rVV10 run on GeWS2Se2 in Cm finished: ρ = 5.852 g/cm³, nearest-neighbor distance averaged over all atoms = 2.427 Å, unit cell dimension a = 13.25 Å, unit-cell parameter b = 3.518 Å, cell length c = 6.643 Å, β (conventional cell) = 118.7 °
DFT (r2SCAN) run on MgCd₄Zn₃O₈ in No. 6, uniaxially strained by -2.4% along [001] finished: directionally averaged hole effective mass (harmonic mean) = 0.493 m_0, E_strained − E_unstrained = 2.021 meV/atom, σ (uniaxial, tension positive) = -1.810 GPa
HSE03 run on LuScO₃ in No. 62 finished: theoretical minimum direct band gap = 6.145 eV
HSE06@PBE run on SnPbZr₂O₆ in No. 25 finished: theoretical minimum direct band gap = 2.726 eV
PET-OMAD-S (machine-learned potential) run on ScPb₂NbO₆ in No. 38, under biaxial strain of +2% in the (100) plane finished: mean atomic volume = 14.1 Å³ per atom
revPBE run on La₂ZnGe₃Si₃ in No. 38 finished: mean density of states in a window of roughly ±0.2 eV centred on E_F = 0.317 states/eV per atom
HSE03 run on TiSiO₄ in No. 65, (010) in-plane biaxial strain of -2.25%, no out-of-plane cell relaxation finished: theoretical energy gap = 2.40 eV
DFT-PBEsol run on Ga6As3PSb2 in P1 finished: largest As–ligand distance in the first coordination shell = 2.485 Å
r²SCAN+rVV10 run on AuSbAsBr in No. 156, P = 2 GPa finished: mean density of states in a window of roughly ±0.4 eV centred on E_F = 0.414 states/eV per atom
RPBE run on 2H-SiC in No. 186 finished: theoretical energy gap = 2.36 eV; vs experiment: band gap = 3.2 eV (2H)
WC run on LaIn₆ in No. 125, uniaxially strained by +3% along [100] finished: mean density of states in a window of roughly ±0.4 eV centred on E_F = 0.287 states/eV per atom
DFT (r2SCAN) run on NiFe in No. 166 finished: total magnetic moment per atom = 1.71 Bohr magnetons per atom; vs experiment: Fe0.5Ni0.5 (alloy, Fm-3m): saturation moment per atom = 1.69 μB (experimental value quoted from Swartzendruber et al.)
DFT (LDA) run on open-framework Si (Si24) in Cmcm, at 6 GPa finished: theoretical minimum direct band gap = 0.400 eV; vs experiment: Si (Cmcm) at ambient pressure: smallest direct gap = 1.39 eV (powder, optical absorption edge)
rVV10 run on WMoS₂Se₂ in No. 8, uniaxially strained by +3.6% along [001] (remark: doubtful) finished: average electron effective mass = 0.69 m_0
DFT-PBEsol run on Pr₂ZnTiO₆ in No. 225 (remark: doubtful) finished: total magnetic moment per atom = 0.40 Bohr magnetons per atom
DFT-PBEsol run on Ti2ZrSnO8 in I-4, -1.2% uniaxial strain along [001] finished: unit cell dimension a = 4.942 Å, cell length c = 10.39 Å, ρ = 5.675 g/cm³, nearest-neighbor distance averaged over all atoms = 1.896 Å, minimum distance from Ti to its nearest neighbors = 1.846 Å, largest Ti–ligand distance in the first coordination shell = 1.860 Å